| compound | symmetry | system | method | result | lab value |
|---|---|---|---|---|---|
| Pd2Ge | P4/nmm | - | r2SCAN meta-GGA | mass density 10.19 g cm⁻³; nearest-neighbor distance averaged over all atoms 2.448 angstrom; lattice constant a 3.808 angstrom; c 6.420 angstrom; shortest Pd–X distance (X any atom) 2.409 angstrom | Pd2Ge (Fe2P type, P-62m): density 10.69 g/cm³ (X-ray density) |
| NbCrMo2N4 | P-3m1 | - | r2SCAN meta-GGA | mass density 8.371 g cm⁻³; nearest-neighbor distance averaged over all atoms 2.127 angstrom; lattice constant a 2.846 angstrom; c 11.11 angstrom; mean distance d_avg of the 6 nearest atoms from the Nb site 2.266 angstrom | - |
| AgCuSe | P63/mmc | - | DFT (PBEsol) | mass density 8.130 g cm⁻³; nearest-neighbor distance averaged over all atoms 2.570 angstrom; lattice constant a 4.124 angstrom; c 6.944 angstrom; mean distance d_avg of the 12 nearest atoms from the Ag site 2.947 angstrom | AgCuSe (eucairite, orthorhombic): density 7.887 g/cm³ (298 K, X-ray density) |
| WCuS4 | P2/c | - | r2SCAN meta-GGA | mass density 5.646 g cm⁻³; nearest-neighbor distance averaged over all atoms 2.294 angstrom; lattice constant a 5.331 angstrom; lattice parameter b 7.040 angstrom; c 5.889 angstrom; β (conventional cell) 91.29 deg | - |
| LuC2 (lutetium dicarbide) | C2/c | - | DFT (PBEsol) | mass density 8.853 g cm⁻³; nearest-neighbor distance averaged over all atoms 1.633 angstrom; lattice constant a 6.005 angstrom; lattice parameter b 3.932 angstrom; c 6.522 angstrom; β (conventional cell) 104.2 deg | LuC2 (I4/mmm): density 8.73 g/cm³ |
| SrZnO2 | P4/mmm | - | DFT (PBEsol) | mass density 5.638 g cm⁻³; nearest-neighbor distance averaged over all atoms 2.163 angstrom; lattice constant a 4.020 angstrom; c 3.372 angstrom; mean distance d_avg of the 4 nearest atoms from the Zn site 2.010 angstrom | - |
| Ta2CN | I41/amd | - | r2SCAN meta-GGA | mass density 14.69 g cm⁻³; nearest-neighbor distance averaged over all atoms 2.168 angstrom; lattice constant a 4.430 angstrom; c 8.939 angstrom; shortest Ta–X distance (X any atom) 2.151 angstrom | - |
| Pb5SSe2Te2 | R-3m | R-3m order with 43% unlike pairs | r2SCAN meta-GGA | mass density 7.955 g cm⁻³; nearest-neighbor distance averaged over all atoms 3.105 angstrom; lattice constant a 4.442 angstrom; c 108.6 angstrom | - |
| Au3RuMg4 | P4/mmm | - | r2SCAN meta-GGA | mass density 9.793 g cm⁻³; nearest-neighbor distance averaged over all atoms 2.774 angstrom; lattice constant a 3.251 angstrom; c 12.66 angstrom; d_avg (Au site to first-shell neighbours) 2.955 angstrom | - |
| Pb3SeTe2 | Immm | - | r2SCAN meta-GGA | mass density 8.002 g cm⁻³; nearest-neighbor distance averaged over all atoms 3.163 angstrom; lattice constant a 4.531 angstrom; lattice parameter b 6.434 angstrom; c 13.61 angstrom; mean distance d_avg of the 6 nearest atoms from the Pb site 3.211 angstrom | - |
| ReNbTe4 | Pmmn | - | rev-vdW-DF2 | mass density 8.501 g cm⁻³; nearest-neighbor distance averaged over all atoms 2.727 angstrom; lattice constant a 3.565 angstrom; lattice parameter b 14.08 angstrom; c 6.143 angstrom; mean distance d_avg of the 10 nearest atoms from the Nb site 3.078 angstrom | - |
| PdCaSb | P63/mmc | - | r2SCAN meta-GGA | mass density 6.054 g cm⁻³; nearest-neighbor distance averaged over all atoms 2.847 angstrom; lattice constant a 4.505 angstrom; c 8.372 angstrom; mean distance d_avg of the 12 nearest atoms from the Ca site 3.339 angstrom | - |
| Cd4S2SeTe | C2 | - | HSE06 hybrid DFT | mass density 5.229 g cm⁻³; nearest-neighbor distance averaged over all atoms 2.605 angstrom; lattice constant a 8.655 angstrom; lattice parameter b 24.42 angstrom; c 6.119 angstrom; β (conventional cell) 135.0 deg | - |
| HgKNO3Cl2 | P63/mmc | - | r2SCAN meta-GGA | mass density 3.885 g cm⁻³; nearest-neighbor distance averaged over all atoms 1.921 angstrom; lattice constant a 5.627 angstrom; c 11.62 angstrom; mean distance d_avg of the 12 nearest atoms from the K site 3.408 angstrom | - |
| GeAs2S2Te2 | Pmm2 | - | r2SCAN meta-GGA | mass density 5.006 g cm⁻³; nearest-neighbor distance averaged over all atoms 2.434 angstrom; lattice constant a 5.545 angstrom; lattice parameter b 5.662 angstrom; c 11.45 angstrom; d_avg (As site to first-shell neighbours) 2.812 angstrom | - |
| Sn2SSe3 | Pmm2 | - | rVV10 | mass density 4.972 g cm⁻³; nearest-neighbor distance averaged over all atoms 2.582 angstrom; lattice constant a 4.407 angstrom; lattice parameter b 11.24 angstrom; c 6.829 angstrom; mean distance d_avg of the 6 nearest atoms from the Sn site 2.961 angstrom | - |
| Al2Ag4La | I4/mmm | - | r2SCAN meta-GGA | mass density 7.690 g cm⁻³; nearest-neighbor distance averaged over all atoms 2.788 angstrom; lattice constant a 7.027 angstrom; c 5.460 angstrom; mean distance d_avg of the 9 nearest atoms from the Ag site 2.882 angstrom | - |
| Cu4NiRu5 | P3m1 | - | DFT (PBEsol) | mass density 10.85 g cm⁻³; nearest-neighbor distance averaged over all atoms 2.562 angstrom; lattice constant a 2.628 angstrom; c 20.93 angstrom; mean distance d_avg of the 12 nearest atoms from the Ru site 2.614 angstrom | - |
| ordered Sr2.5Ca0.5Hg2 | P4/mmm | - | r2SCAN meta-GGA | mass density 6.134 g cm⁻³; nearest-neighbor distance averaged over all atoms 3.464 angstrom; lattice constant a 3.975 angstrom; c 21.94 angstrom; mean distance d_avg of the 8 nearest atoms from the Hg site 3.432 angstrom | - |
| Rb2TaBr6 | Fm-3m | - | r2SCAN meta-GGA | mass density 4.632 g cm⁻³; nearest-neighbor distance averaged over all atoms 2.829 angstrom; lattice constant a 10.60 angstrom; mean distance d_avg of the 12 nearest atoms from the Rb site 3.750 angstrom | a = 10.62 Å (single crystal, 296 K, single-crystal X-ray diffraction) |
| Sn2AgAuCo | P3m1 | spins alternating (10-10) planes | DFT (PBEsol) | mass density 10.74 g cm⁻³; nearest-neighbor distance averaged over all atoms 2.666 angstrom | - |
| Pb2ZnBeAs4 | C2 | - | r2SCAN meta-GGA | mass density 6.553 g cm⁻³; nearest-neighbor distance averaged over all atoms 2.412 angstrom | - |
| Fe2NbCa3S9 | P-3m1 | - | r2SCAN meta-GGA | mass density 3.241 g cm⁻³; nearest-neighbor distance averaged over all atoms 2.490 angstrom; lattice constant a 6.597 angstrom; c 8.338 angstrom; mean distance d_avg of the 12 nearest atoms from the Ca site 3.350 angstrom | - |
| CrPbCs2Cl6 | Fm-3m | spins alternating (101) planes | DFT (PBEsol) | mass density 4.194 g cm⁻³; nearest-neighbor distance averaged over all atoms 2.732 angstrom | - |